{"formula": "tetragonal Cs2Sn2Cl3Br3", "sg": "P-4m2, tetragonal", "xc": "MACE-MPA-0 (machine-learned potential)", "mean atomic volume [Å³ per atom]": 38.2}
{"formula": "Ti2Ni2GeSi", "sg": "P21/m", "case": "+0.5% biaxial strain in the (010) plane", "xc": "LDA", "mean atomic volume [Å³ per atom]": 12.8}
{"formula": "monoclinic Sc3B4N7", "sg": "Cm, monoclinic", "case": "external pressure of 2 GPa", "xc": "rVV10", "mean atomic volume [Å³ per atom]": 11.5}
{"formula": "Ge (germanium)", "xc": "MS2", "mean atomic volume [Å³ per atom]": 22.8, "measured": "volume 22.64 Å³/atom (298 K, diffraction)"}
{"formula": "monoclinic TaNbO5", "sg": "P2/m, monoclinic", "xc": "PET-MAD-S 1.6 (machine-learned potential)", "mean atomic volume [Å³ per atom]": 13.8}
{"formula": "tetragonal BiCuSeO", "sg": "P4/nmm, tetragonal", "case": "external pressure of 7.5 GPa", "xc": "r2SCAN", "mean atomic volume [Å³ per atom]": 16.1}
{"formula": "Cu (copper)", "xc": "optB86b-vdW", "mean atomic volume [Å³ per atom]": 11.7, "measured": "volume 11.58 Å³/atom (diffraction)"}
{"formula": "trigonal PtCu", "sg": "P3m1, trigonal", "xc": "MS2", "mean atomic volume [Å³ per atom]": 13.4}
{"formula": "Sr2TiNbO6", "sg": "P4/mmm", "case": "-3% biaxial strain in the (001) plane", "xc": "MACE-MPA-0 (machine-learned potential)", "mean atomic volume [Å³ per atom]": 12.4}
{"formula": "NiCu2Al", "sg": "R-3m", "case": "+2.25% uniaxial strain along [0001]", "xc": "vdW-DF-cx", "mean atomic volume [Å³ per atom]": 12.3}
{"formula": "orthorhombic HgCuMgO3", "sg": "Pmm2, orthorhombic", "case": "external pressure of 12 GPa", "xc": "r2SCAN", "mean atomic volume [Å³ per atom]": 10.5}
{"formula": "tetragonal Zn6S5Se", "sg": "P-4m2, tetragonal", "case": "under uniaxial strain of +1.5% in the [110] direction", "xc": "PBEsol", "mean atomic volume [Å³ per atom]": 19.8}
{"formula": "orthorhombic FeSe (iron selenide)", "sg": "Cmme, orthorhombic", "xc": "LDA", "mean atomic volume [Å³ per atom]": 17.6, "measured": "FeSe (P4/nmm): volume 19.65 Å³/atom (293 K, diffraction)"}
{"formula": "cubic GeSi7", "sg": "P-43m, cubic", "xc": "PBEsol", "mean atomic volume [Å³ per atom]": 20.4}
{"formula": "Ni2Al", "sg": "P-3m1", "xc": "LDA", "mean atomic volume [Å³ per atom]": 10.9}
{"formula": "rock-salt nickel oxide", "xc": "PET-OMat-S (machine-learned potential)", "remark": "not the ground state", "mean atomic volume [Å³ per atom]": 9.4, "measured": "volume 9.11 Å³/atom (diffraction)"}
{"formula": "tetragonal LuSi2NbO8", "sg": "I-4m2, tetragonal", "case": "+2.4% equibiaxial strain in (100)", "xc": "PBEsol", "mean atomic volume [Å³ per atom]": 11.1}
{"formula": "tetragonal FePtNi3", "sg": "I4mm, tetragonal", "case": "-2% equibiaxial strain in (001)", "xc": "PBE", "mean atomic volume [Å³ per atom]": 12.0}
{"formula": "B2 CuTi", "sg": "Pm-3m, cubic", "xc": "MACE-MPA-0 (machine-learned potential)", "mean atomic volume [Å³ per atom]": 14.6, "measured": "CuTi (P4/mmm): volume 14.08 Å³/atom (diffraction)"}
{"formula": "hexagonal CaCdGeP2", "sg": "P6_3mc, hexagonal", "case": "under uniaxial strain of -1% in the [11-20] direction", "xc": "SevenNet-l3i5 (machine-learned potential)", "mean atomic volume [Å³ per atom]": 23.8}
{"formula": "K2NiF4-type Sr2ZrO4", "xc": "PET-OMAD-S (machine-learned potential)", "mean atomic volume [Å³ per atom]": 15.2}
{"formula": "monoclinic TiPtSi2", "sg": "Pm, monoclinic", "case": "under uniaxial strain of +3% in the [100] direction", "xc": "PET-OMAD-S (machine-learned potential)", "mean atomic volume [Å³ per atom]": 15.1}
{"formula": "trigonal ReTe2 (rhenium ditelluride)", "sg": "P-3m1, trigonal", "xc": "rev-vdW-DF2", "mean atomic volume [Å³ per atom]": 25.3}
{"formula": "orthorhombic Si3GeO8", "sg": "Pmmm, orthorhombic", "case": "under uniaxial strain of +1% in the [100] direction", "xc": "PET-OMat-S (machine-learned potential)", "mean atomic volume [Å³ per atom]": 8.5}